Calculated properties

Within PET-OMat-S (machine-learned potential), In4N2AsSb in P-4m2 ([100] axis strained uniaxially by +1.5%) is found to have a mean atomic volume of 23.6 A^3/atom. Within vdW-DF, YCl3 in Pmmn is found to have a mean atomic volume of 28.4 A^3/atom. Experimentally, YCl3 (C2/m) has a volume of 31.05 Å³/atom (diffraction). S in P21/c was studied in rev-vdW-DF2, where its mean atomic volume equals 24.8 A^3/atom. Experiment gives S (Fddd) a volume of 25.76 Å³/atom (298 K, diffraction). Ca2PbCl6 in P-31m (-1.5% biaxial strain in the (0001) plane) was studied in vdW-DF-cx, where its mean atomic volume equals 28.4 A^3/atom. Within GGA-PBEsol, ordered Fe6GaSi0.5Ge0.5 in I4/mmm (in the ferromagnetic phase) is found to have a mean atomic volume of 11.3 A^3/atom. Within r²SCAN, Pt2PdCo3 in P3m1 is found to have a mean atomic volume of 13.3 A^3/atom. Within PET-MAD-S 1.6 (machine-learned potential), LaYSbBi in R3m is found to have a mean atomic volume of 33.4 A^3/atom. Within GGA-PBEsol, Na2ZnF4 in I4/mmm is found to have a mean atomic volume of 13.3 A^3/atom. Within PET-OMat-S (machine-learned potential), V2CrN in P63/mmc is found to have a mean atomic volume of 11.2 A^3/atom. Within GGA-PBEsol, CrNi3 in Pmmm ((001)-plane biaxial strain: +1%) is found to have a mean atomic volume of 10.6 A^3/atom. Within r²SCAN, FeCoNi2 in I4/mmm ((001)-plane biaxial strain: -1.2%) is found to have a mean atomic volume of 10.7 A^3/atom. Ca4Ni4Al in C2/m ((010)-plane biaxial strain: -0.75%) was studied in SevenNet-0 (machine-learned potential), where its mean atomic volume equals 20.5 A^3/atom. cubic CaSiO3 perovskite in Pm-3m was studied in CHGNet 0.3.0+D3(BJ) (machine-learned potential), where its mean atomic volume equals 9.1 A^3/atom. As measured, CaSiO3 (P-1) has a volume of 13.36 Å³/atom (diffraction). Within SevenNet-l3i5 (machine-learned potential), CeSeF in P4/nmm is found to have a mean atomic volume of 19.8 A^3/atom. RuAl2 in I4/mmm ((100)-plane biaxial strain: -1.5%) was studied in PET-OMat-S (machine-learned potential), where its mean atomic volume equals 13.8 A^3/atom. Within r²SCAN, CaTe in Pm-3m is found to have a mean atomic volume of 30.2 A^3/atom. Experiment gives CaTe (Fm-3m) a volume of 31.93 Å³/atom (diffraction). Ba4YSbO8 in Cmmm was studied in r²SCAN, where its mean atomic volume equals 17.1 A^3/atom. Within r2SCAN+SOC, Cs2NaZnF6 in Fm-3m ((111)-plane biaxial strain: -1%) is found to have a mean atomic volume of 16.3 A^3/atom. LuNiPb in P63mc was studied in GGA-PBEsol, where its mean atomic volume equals 19.9 A^3/atom. Within rVV10, C16H4Cl4N4 in P-1 ((001)-plane biaxial strain: +0.5%) is found to have a mean atomic volume of 12.4 A^3/atom. Experiment gives unstrained C16H4Cl4N4 (P-1) a volume of 12.89 Å³/atom (296 K, diffraction). La2Ir3RhGe4 in P-4m2 (under an applied pressure of 5 GPa) was studied in r²SCAN, where its mean atomic volume equals 18.2 A^3/atom. Within HSE06+D3(BJ), C16H6Cl2N4 in P21/c (under an applied pressure of 2 GPa) is found to have a mean atomic volume of 10.1 A^3/atom. Experimentally, C16H6Cl2N4 (P21/c) at ambient pressure has a volume of 11.69 Å³/atom (296 K, diffraction). Pt5Au in P-62m was studied in GGA-PBEsol, where its mean atomic volume equals 15.4 A^3/atom. Within PET-OMAD-S (machine-learned potential), ordered Sn0.75Ge0.25Te0.125Se0.875 in I4/mmm is found to have a mean atomic volume of 25.7 A^3/atom. W4SO7 in R3 was studied in SG4, where its mean atomic volume equals 10.7 A^3/atom. Within r²SCAN, Rh4Zn3Sn in I4/mmm is found to have a mean atomic volume of 14.1 A^3/atom. Y3SiN in Cmcm ((001)-plane biaxial strain: -0.5%) was studied in GGA-PBEsol, where its mean atomic volume equals 20.0 A^3/atom. Within r2SCAN+D4, C4H3BrN2 in P21/c (under an applied pressure of 3 GPa) is found to have a mean atomic volume of 10.4 A^3/atom. As measured, C4H3BrN2 (P21/c) at ambient pressure has a volume of 12.61 Å³/atom (193 K, diffraction). Within GGA-PBEsol, BaSrPbF6 in Imm2 is found to have a mean atomic volume of 17.5 A^3/atom. CrMoN2 in P4/mmm (under an applied pressure of 3 GPa) was studied in GGA-PBEsol, where its mean atomic volume equals 9.2 A^3/atom. C12H14Cl2N2O8 in P-1 (at 1.5 GPa) was studied in rVV10, where its mean atomic volume equals 9.3 A^3/atom. Experimentally, C12H14Cl2N2O8 (P-1) at ambient pressure has a volume of 10.17 Å³/atom (120 K, diffraction). Within PET-MAD-S 1.6 (machine-learned potential), Ti3Ru2Ir in P4/mmm is found to have a mean atomic volume of 14.7 A^3/atom.